Simulation summary

crystal; symmetry; case; method; remark; ρ(300 K) [μΩ·cm]; expt.
Pt; Fm-3m; -; DFT-r2SCAN; -; 10.5; resistivity 11 μΩ cm (fcc)
hexagonal MgB2; -; -; DFT-PBEsol; doubtful; 5.8; resistivity 14.4 μΩ cm (polycrystal, 300 K, fully dense, minor MgO, four-probe)
ZrWN; P3m1; on the lattice of ZrWC; DFT-r2SCAN; -; 34.5; -
ε-TiH2; I4/mmm; at 5 GPa; DFT-PBEsol; -; 19.8; TiH2 (Fm-3m) at ambient pressure: resistivity 71 μΩ cm (polycrystal, 298 K, AC impedance at 10 Hz)
NiAs-type NiTe; -; -; DFT-r2SCAN; -; 19.2; -
hexagonal close-packed Os; -; under biaxial strain of -1.6% in the (0001) plane; DFT-r2SCAN; -; 6.5; unstrained Os (P63/mmc): resistivity 9.1 μΩ cm (273 K)
ZrWC2 (zirconium tungsten carbide); P-6m2, No. 187; -; DFT-r2SCAN; -; 26.0; -
fcc Cu; -; -; DFT-r2SCAN; -; 1.7; resistivity 1.678 μΩ cm (polycrystal, 293 K, handbook value)
TaV2 Laves phase; Fd-3m, No. 227; -; DFT-r2SCAN; doubtful; 115.3; -
hexagonal TiB2; -; under biaxial strain of +1% in the (0001) plane; DFT-PBEsol; -; 6.9; unstrained TiB2 (P6/mmm): resistivity 7 μΩ cm
face-centered cubic Pd; -; at p = 8 GPa; DFT-PBEsol; -; 7.1; Pd (Fm-3m) at ambient pressure: resistivity 10.73 μΩ cm (polycrystal, 298 K)
NbTaN2 (niobium tantalum nitride); P-3m1, No. 164; -; DFT-PBEsol; -; 16.9; -
In; I4/mmm; +0.5% biaxial strain in the (110) plane; DFT-PBEsol; -; 7.9; unstrained In (body-centered tetragonal, I4/mmm): resistivity 8 μΩ cm (273 K)
Rh-Cu-Al compound RhCuAl2; Fm-3m, No. 225; -; DFT-PBEsol; doubtful; 11.8; -
Pt2Si (platinum silicide); I4/mmm, No. 139; -; DFT-r2SCAN; -; 4.2; Pt2Si (I4/mmm): resistivity 35.2 μΩ cm (film, 295 K, four-point probe)
hexagonal close-packed Mg; -; -; DFT-r2SCAN; -; 4.1; resistivity 4.5 μΩ cm (HCP, 298 K)
hcp Li; P63/mmc; -1.5% uniaxial strain along [0001]; DFT-PBEsol; -; 10.1; unstrained Li (Im-3m): resistivity 8.47 μΩ cm (273 K)
bcc Na; -; -; DFT-r2SCAN; -; 3.0; resistivity 4.29 μΩ cm
Nb-W compound NbW; Cmme, No. 67; -; DFT-PBEsol; -; 6.8; -
Mg-La compound Mg2La; Fd-3m, No. 227; -; DFT-r2SCAN; -; 53.2; -
hexagonal close-packed Tc; -; -; DFT-PBEsol; -; 13.7; resistivity 18.5 μΩ cm (hcp, 298 K)
bcc Ta; -; -; DFT-r2SCAN; -; 14.4; resistivity 13.1 μΩ cm (bcc)
Be; P63/mmc; -; DFT-PBEsol; -; 3.5; resistivity 4 μΩ cm (298 K, conductivity)
CaF2-type CoSi2; -; +1.5% strain along the [001] axis, no transverse cell relaxation; DFT-r2SCAN; -; 9.4; unstrained CoSi2 (fluorite, Fm-3m): resistivity 15 μΩ cm (298 K, approximate)